In4Se3S [P3m1, no. 156], P3m1 atomic arrangement with 17% mixed pairs | PBE+D3(BJ) | lattice constant a 3.995 Å | lattice constant c 16.44 Å | density 5.323 g/cm³ | mean distance to the nearest neighbour 2.628 Å
GeV2O4 [I212121] | PBE+U | lattice constant a 6.059 Å | lattice constant b 8.725 Å | lattice constant c 12.13 Å
Mg3CdZn2O6 [P3m1, no. 156], biaxial ε_∥ = -1%, (0001) plane | DFT (PBE) | lattice constant a 3.310 Å | lattice constant c 16.27 Å | density 4.433 g/cm³ | mean distance to the nearest neighbour 2.005 Å | shortest distance from Cd to its first shell of neighbours 2.167 Å | longest distance from Cd to its first shell of neighbours 2.249 Å
In2GeSiO7 [Cm, no. 8], biaxial ε_∥ = +2.4%, (001) plane | DFT (PBEsol) | lattice constant a 6.759 Å | lattice constant b 8.980 Å | lattice constant c 4.750 Å | density 5.236 g/cm³ | mean distance to the nearest neighbour 1.768 Å | shortest distance from In to its first shell of neighbours 2.116 Å
TaSe2 (tantalum diselenide) [P63/mmc, no. 194] | PBE+D3(BJ) | lattice constant a 3.423 Å | lattice constant c 12.70 Å | density 8.734 g/cm³ | mean distance to the nearest neighbour 2.595 Å | shortest distance from Ta to another atom 2.595 Å [expt.: a = 3.43, c = 12.71 Å (2H), density = 8.669 g/cm³ (2H)]
MgZn3O4 [P3m1, no. 156] | DFT (PBE) | lattice constant a 3.293 Å | lattice constant c 21.04 Å | density 4.782 g/cm³ | mean distance to the nearest neighbour 1.999 Å | shortest distance from O to its first shell of neighbours 1.985 Å | longest distance from O to its first shell of neighbours 2.016 Å
Fe2CoNi [P4/mmm, no. 123], biaxial ε_∥ = -0.5%, (001) plane | DFT-LDA | lattice constant a 2.402 Å | lattice constant c 6.925 Å | density 9.535 g/cm³ | mean distance to the nearest neighbour 2.401 Å | shortest distance from Co to its first shell of neighbours 2.401 Å | longest distance from Co to its first shell of neighbours 2.402 Å
InGaAsP [Pmm2, no. 25] | DFT (PBE) | lattice constant a 4.110 Å | lattice constant b 4.138 Å | lattice constant c 5.886 Å | density 4.817 g/cm³ | mean distance to the nearest neighbour 2.486 Å
Ir2GeSi [P21, no. 4], biaxial ε_∥ = +0.75%, (001) plane | DFT (PBE) | lattice constant a 4.882 Å | lattice constant b 4.873 Å | lattice constant c 4.811 Å | density 14.08 g/cm³ | mean distance to the nearest neighbour 2.519 Å | shortest distance from Ge to its first shell of neighbours 2.508 Å
Y2PdInSn4 [P4/mmm, no. 123], +1.5% [110] uniaxial strain | DFT (PBEsol) | lattice constant a 4.623 Å | lattice constant c 8.612 Å | density 7.886 g/cm³ | mean distance to the nearest neighbour 3.109 Å | shortest distance from Y to its first shell of neighbours 3.066 Å | longest distance from Y to its first shell of neighbours 3.302 Å
ZrTiO4 (zirconium titanate) [Pc, no. 7], biaxial ε_∥ = -3.6%, (010) plane | DFT-LDA | lattice constant a 4.735 Å | lattice constant b 5.118 Å | lattice constant c 5.102 Å | density 5.490 g/cm³ | mean distance to the nearest neighbour 1.913 Å | shortest distance from Zr to its first shell of neighbours 2.035 Å [expt.: unstrained ZrTiO4 (orthorhombic, Pbcn): density = 5.15 g/cm³ (theoretical density from unit cell)]
ScGa2AlN4 [P3m1, no. 156], biaxial ε_∥ = +1.2%, (0001) plane | DFT (PBE) | lattice constant a 3.305 Å | lattice constant c 10.47 Å | density 4.482 g/cm³ | mean distance to the nearest neighbour 1.972 Å | shortest distance from N to its first shell of neighbours 1.890 Å | longest distance from N to its first shell of neighbours 2.151 Å
beta-magnesium orthosilicate, +1% [001] uniaxial strain | DFT (PBEsol) | lattice constant a 5.700 Å | lattice constant b 11.43 Å | lattice constant c 8.344 Å | density 3.437 g/cm³ | mean distance to the nearest neighbour 1.788 Å | shortest distance from Mg to its first shell of neighbours 2.018 Å [expt.: Mg2SiO4 (Imma): a = 5.692, b = 11.46, c = 8.253 Å (single crystal, single-crystal X-ray diffraction, on the paper's own axes); unstrained Mg2SiO4 (wadsleyite, Imma): density = 3.4729 g/cm³ (X-ray density)]
ScGaAl2N4 [P4/mmm, no. 123] | r2SCAN meta-GGA | lattice constant a 3.011 Å | lattice constant c 8.358 Å | density 4.924 g/cm³ | mean distance to the nearest neighbour 2.039 Å
SnZnO2 [P4mm, no. 99], P = 4 GPa | PBE+D3(BJ) | lattice constant a 3.847 Å | lattice constant c 4.012 Å | density 6.043 g/cm³ | mean distance to the nearest neighbour 2.062 Å | shortest distance from O to its first shell of neighbours 2.010 Å | longest distance from O to its first shell of neighbours 2.219 Å
Ba2SrTi3O9 [Amm2], -1.6% biaxial strain in the (001) plane | DFT (PBEsol) | lattice constant a 3.872 Å | lattice constant b 5.517 Å | lattice constant c 17.01 Å | density 5.939 g/cm³ | strain normal to the (001) plane 1.016 %
Ba3CrO4F [I4/mcm, no. 140] | PBE+U | lattice constant a 7.228 Å | lattice constant c 12.23 Å
Sc3Co5B2 [P4/mbm, no. 127] | DFT (PBE) | lattice constant a 8.961 Å | lattice constant c 2.994 Å
WO3 (tungsten(VI) oxide) [P4/nmm, no. 129] | DFT (PBE) | lattice constant a 5.346 Å | lattice constant c 4.005 Å | density 6.728 g/cm³ | mean distance to the nearest neighbour 1.830 Å [expt.: a = 5.25, c = 3.915 Å (tetragonal, above 700 °C); WO3 (P21/c): density = 7.3 g/cm³]
CuGe2SnTe5 [P3m1, no. 156] | rev-vdW-DF2 | lattice constant a 4.150 Å | lattice constant c 16.20 Å | density 6.637 g/cm³ | mean distance to the nearest neighbour 2.857 Å
HfTi2N3 [I4/mmm] | DFT (PBEsol) | lattice constant a 3.058 Å | lattice constant c 12.98 Å | density 8.648 g/cm³ | mean distance to the nearest neighbour 2.089 Å | shortest distance from Ti to its first shell of neighbours 2.053 Å | longest distance from Ti to its first shell of neighbours 2.259 Å
BiCoS3 [P4mm, no. 99], +2% [001] uniaxial strain | DFT (PBEsol) | lattice constant a 4.024 Å | density 6.228 g/cm³ | mean distance to the nearest neighbour 2.307 Å | shortest distance from Bi to its first shell of neighbours 2.831 Å | longest distance from Bi to its first shell of neighbours 3.013 Å | mean transverse strain -0.907 %
Cu2SSe [P3m1, no. 156], -1% [11-20] uniaxial strain | rev-vdW-DF2 | lattice constant a 3.883 Å | lattice constant c 17.01 Å | density 5.385 g/cm³ | mean distance to the nearest neighbour 2.289 Å | shortest distance from Se to its first shell of neighbours 2.277 Å | longest distance from Se to its first shell of neighbours 2.413 Å
Fe8Co7Ni [P4/mmm, no. 123], biaxial ε_∥ = +0.5%, (001) plane | DFT (PBE) | lattice constant a 2.862 Å | lattice constant c 22.59 Å | density 8.238 g/cm³ | mean distance to the nearest neighbour 2.465 Å | shortest distance from Co to its first shell of neighbours 2.453 Å | longest distance from Co to its first shell of neighbours 2.472 Å
CeZr3O8 [Amm2, no. 38] | DFT (PBEsol) | lattice constant a 3.651 Å | lattice constant b 7.268 Å | lattice constant c 10.46 Å | density 6.484 g/cm³ | mean distance to the nearest neighbour 2.122 Å
La2FeTiO6 [P4/mmm, no. 123], P = 6 GPa | DFT (PBE) | lattice constant a 5.530 Å | lattice constant c 3.872 Å | density 6.698 g/cm³ | mean distance to the nearest neighbour 2.091 Å | shortest distance from Fe to its first shell of neighbours 1.936 Å | longest distance from Fe to its first shell of neighbours 1.990 Å
Sn4GeS3Te2 [Cm, no. 8], +3% [010] uniaxial strain | DFT (PBEsol) | lattice constant a 7.143 Å | lattice constant b 4.283 Å | lattice constant c 17.07 Å | density 5.786 g/cm³ | mean distance to the nearest neighbour 2.848 Å | shortest distance from Te to its first shell of neighbours 2.892 Å
Sc4Fe2InAl [Pmmm, no. 47], biaxial ε_∥ = +1.2%, (010) plane | DFT (PBE) | lattice constant a 3.256 Å | lattice constant b 6.384 Å | lattice constant c 7.086 Å | density 4.886 g/cm³ | mean distance to the nearest neighbour 2.801 Å | shortest distance from Fe to its first shell of neighbours 2.707 Å
SnSSe [C2/m, no. 12], -0.5% [010] uniaxial strain | PBE+D3(BJ) | lattice constant a 13.51 Å | lattice constant b 3.739 Å | lattice constant c 6.497 Å | density 5.262 g/cm³ | mean distance to the nearest neighbour 2.635 Å | shortest distance from S to its first shell of neighbours 2.599 Å
KNi2PBr [I4mm, no. 107], P = 2 GPa | DFT (PBE) | lattice constant a 3.641 Å | lattice constant c 14.79 Å | density 4.530 g/cm³ | mean distance to the nearest neighbour 2.524 Å
HfSe2 (hafnium diselenide) [P21/c, no. 14], biaxial ε_∥ = -1%, (100) plane | DFT (PBE) | lattice constant a 6.466 Å | lattice constant b 6.627 Å | lattice constant c 6.629 Å | density 7.966 g/cm³ | mean distance to the nearest neighbour 2.656 Å | shortest distance from Hf to its first shell of neighbours 2.607 Å [expt.: unstrained HfSe2 (P-3m1): density = 7.46 g/cm³]
GaB2N2As [P3m1, no. 156], P = 2.5 GPa | DFT (PBEsol) | lattice constant a 3.062 Å | lattice constant c 7.545 Å | density 5.266 g/cm³ | mean distance to the nearest neighbour 1.767 Å | shortest distance from B to its first shell of neighbours 1.543 Å | longest distance from B to its first shell of neighbours 2.042 Å